DFT results

Crystal	Symmetry	Functional	Formation energy [eV/atom]	measured
AuPtNi14	Amm2	DFT-r2SCAN	0.06	-
Cr3InSe3	P63/m	DFT-r2SCAN	-0.53	-
Mn3AgO8	C2/m	r2SCAN+U	-1.18	-
SnRh2Sc3	P4/mmm	DFT-r2SCAN	-0.89	-
PdBa4P2	I-42d	r2SCAN+rVV10	-1.06	-
Cs2LiErBr6	R-3m	r2SCAN+rVV10	-2.10	-
TiNpAgS4	Imma	DFT-r2SCAN	-1.43	-
InTl2NaF6	Fm-3m	DFT-r2SCAN	-2.55	-
CdK2SeS	P21/m	r2SCAN+rVV10	-1.13	-
InPd	P213	DFT-r2SCAN	-0.57	InPd (Pm-3m): formation enthalpy -122.8 kJ/mol (powder, 320 K, liquid-tin solution calorimetry)
Ru4MnTa3	Pmmm	DFT-r2SCAN	-0.42	-
Ga9Pt2Dy3	Immm	DFT-r2SCAN	-0.77	-
Ag6CaSr5	Immm	DFT-r2SCAN	-0.23	-
CrAgP2O7	P21/c	r2SCAN+U	-2.21	-
AlRu4Zr2Sc	R-3m	DFT-r2SCAN	-0.72	-
Mg24Tm5	I-43m	DFT-r2SCAN	-0.04	-
Ag3FeO4	I-42m	r2SCAN+U	-0.49	-
AuPtZr	Cmcm	DFT-r2SCAN	-0.97	-
C26H36N2O2	P-1	r2SCAN+rVV10	-0.15	-
MoV2Se2S4	P3m1	r2SCAN+rVV10	-0.93	-
RhScP	Pnma	DFT-r2SCAN	-1.40	-
Pt6MgSc	P4/mmm	DFT-r2SCAN	-0.88	-
Ga7Ba8	P213	DFT-r2SCAN	-0.47	-
MgTlKBr6	P-31c	r2SCAN+rVV10	-1.26	-
Ru2NbP12	C2/c	DFT-r2SCAN	-0.48	-
Cu2PdHf	Pmmn	DFT-r2SCAN	-0.39	-
Ga9Ag2La3	Immm	DFT-r2SCAN	-0.55	-
BiIrSb	P21/c	DFT-r2SCAN	-0.19	-
Rb3IF8	P63mc	DFT-r2SCAN	-2.38	-
FeYGe3	Cmcm	DFT-r2SCAN	-0.28	-
Sr2Pt3Al9	C2/c	DFT-r2SCAN	-0.81	-
Ca3Si4P6	P21/m	DFT-r2SCAN	-0.72	-